Simulation summary

r²SCAN predicts that KLiZnO2 in C2/m, no. 12 has a volume of 13 Å³ per atom.

r²SCAN gives MgSc2SiO6 in R-3 a volume of 10 Å³ per atom.

PET-MAD-S 1.6 (machine-learned potential) gives Al7PAs6 in R3m, no. 160 (remark: without LO-TO splitting) a highest zone-center phonon frequency of 441 cm⁻¹.

HSE03 gives Rh5TlAl4 in P4/mmm, no. 123 a density of states within about 0.2 eV of the Fermi level of 0.224 states/eV per atom.

HSE predicts that Y2PdMn3Ga4 in P-4m2 has a volume of 19 Å³ per atom.

HSE predicts that ordered CaSrSi0.5Ge0.5 in P-4m2, no. 115 (P = 3 GPa) has a volume of 32 Å³ per atom.

r²SCAN predicts that Zr4VCrN6 in C2/m, no. 12 has a density of 6.774 g/cm³, a mean distance to the nearest neighbour of 2.006 Å, a lattice constant a of 12.52 Å, a lattice constant b of 3.105 Å, a lattice constant c of 7.273 Å and a β of the conventional cell of 106.9 °.

GGA-PBEsol gives GaAl3N4 in P-43m a mean electron effective mass of 0.45 electron masses.

HSE12s gives Co2B (dicobalt boride) in I4/mcm, no. 140 (uniaxial strain ε = +0.5% along [110]) (remark: doubtful: the cell isn't fully relaxed) a net magnetic moment of 1.2 μB per atom. Measurements on unstrained Co2B (I4/mcm) find a saturation moment per atom of 0.507 μB (printed per 3d atom).

r²SCAN gives V3C in Cmcm, no. 63 a calculated band gap of 0.0 eV.

HSE gives PbSn2HgTe4 in P2/m a calculated band gap of 0.0 eV.

PET-OMat-S (machine-learned potential) gives α-lithium nitride ((0001) plane strained biaxially by +2.4%, remaining dimensions unchanged) an energy relative to the unstrained cell of 5.968 meV/atom and a mean in-plane stress, positive in tension of 3.437 GPa.

r²SCAN gives AuNiS2 in P2/c, no. 13 a formation energy of -0.3 eV per atom.

evGW@r²SCAN gives Ca2TiSe4 in Cmmm, no. 65 an onset of strong absorption (10 per μm) of 2.645 eV, a reflectance at 589 nm of 21.61 %, a refractive index at 589 nm of 2.738, an extinction coefficient at 589 nm of 0.000, a refractive index at 193 nm of 2.066 and an extinction coefficient at 193 nm of 0.904.

r²SCAN+rVV10 predicts that Sc2Ag in I4/mmm has a density of states within about 0.2 eV of the Fermi level of 1.716 states/eV per atom and a mean Fermi velocity of 2.249 10⁵ m/s.

r²SCAN predicts that Ti6PdSe2 in P-62m, no. 189 (same cell size and shape as Zr6PdSe2) has an elastic constant C33 of 88.67 GPa, an elastic constant C44 of 30.30 GPa, a Poisson's ratio (Hill average) of 0.217, a longitudinal speed of sound in a polycrystal of 4.076 km/s, a transverse speed of sound in a polycrystal of 2.450 km/s and an elastic Debye temperature of 296.6 K.

r²SCAN+D3(BJ) gives MoWS3Se in R3m a calculated smallest direct gap of 1.730 eV.

LDA gives Ti4TaC5 in I4/m, no. 87 a density of states within about 0.2 eV of the Fermi level of 0.233 states/eV per atom.

GGA-PBEsol gives VCuZn2 in P4/mmm, no. 123 (remark: not the ground state) a formation energy of 0.1 eV per atom.

GGA-PBEsol gives CaGaPb in P63/mmc, no. 194 a lattice constant a of 4.564 Å, a lattice constant c of 17.23 Å, a density of 6.775 g/cm³ and a mean distance to the nearest neighbour of 2.918 Å.

LDA gives Ti2Ru6C in Fm-3m a formation energy of -0.3 eV per atom.

PET-OMat-S (machine-learned potential) predicts that Rh2Co in C2/m, no. 12 has a bulk modulus of 165 GPa.

HSE predicts that WP2 in Cmc21 (+2.25% shear strain between [001] and [100]) has a calculated band gap of 0.0 eV. Experimentally, unstrained WP2 (Cmc21) has a band gap of 0 eV (a metal, no gap).

HSE gives BiAsS in Pnma, no. 62 (remark: doubtful: it includes the strain energy of another functional's geometry) a formation energy of -0.1 eV per atom.